{"formula": "PbSiGe2", "sg": "P3m1", "xc": "PET-MAD-S 1.6 (machine-learned potential)", "volume per atom [Å^3/atom]": 26.4}
{"formula": "HgZn2SeTe2", "sg": "I-4m2", "xc": "PBEsol+D3(BJ)", "volume per atom [Å^3/atom]": 27.0}
{"formula": "InAl3P4", "sg": "Pm", "case": "at 1.5 GPa", "xc": "DFT (PBEsol)", "volume per atom [Å^3/atom]": 21.2}
{"formula": "YLuTa2O8", "sg": "C2", "case": "-1.2% biaxial strain in the (001) plane", "xc": "r2SCAN meta-GGA", "volume per atom [Å^3/atom]": 11.9}
{"formula": "layered NbLiO2", "case": "under 4.5 GPa", "observed": "NbLiO2 (P63/mmc) at ambient pressure: volume 9.66 Å³/atom (diffraction)", "xc": "PET-OMat-S (machine-learned potential)", "volume per atom [Å^3/atom]": 9.6}
{"formula": "ZrPbBa2O6", "sg": "P4/mmm", "xc": "DFT (PBEsol)", "volume per atom [Å^3/atom]": 15.1}
{"formula": "BeCo2Ti", "sg": "Fm-3m", "xc": "DFT (PBEsol)", "volume per atom [Å^3/atom]": 10.5}
{"formula": "ordered Ga0.5Al1.5O3", "sg": "Cm", "case": "-1% biaxial strain parallel to (100)", "xc": "PET-MAD-S 1.6 (machine-learned potential)", "volume per atom [Å^3/atom]": 9.6}
{"formula": "ordered Hf0.4Ti0.6N", "sg": "R-3m", "xc": "DFT (PBE)", "volume per atom [Å^3/atom]": 10.5}
{"formula": "Cu2ZnSnS4", "sg": "I-42m", "case": "+1.6% biaxial strain in the (100) plane", "observed": "unstrained Cu2ZnSnS4 (I-4): volume 20.02 Å³/atom (293 K, diffraction)", "xc": "MACE-MPA-0 (machine-learned potential)", "volume per atom [Å^3/atom]": 20.6}
{"formula": "Zn2CuO3", "sg": "P3m1", "xc": "DFT (PBE)", "volume per atom [Å^3/atom]": 12.2}
{"formula": "Ti2LaKO6", "sg": "I-42m", "xc": "DFT (PBEsol)", "volume per atom [Å^3/atom]": 11.7}
{"formula": "AlGa2InS6", "sg": "R3", "xc": "DFT (PBEsol)", "volume per atom [Å^3/atom]": 18.7}
{"formula": "Pd3Cd3As2", "sg": "Pm", "xc": "DFT (PBEsol)", "volume per atom [Å^3/atom]": 18.2}
{"formula": "B20 RuGe", "sg": "P213", "xc": "DFT-LDA", "volume per atom [Å^3/atom]": 13.8}
{"formula": "Ni4TaTi", "sg": "F-43m", "xc": "EAM (force field)", "volume per atom [Å^3/atom]": 12.7}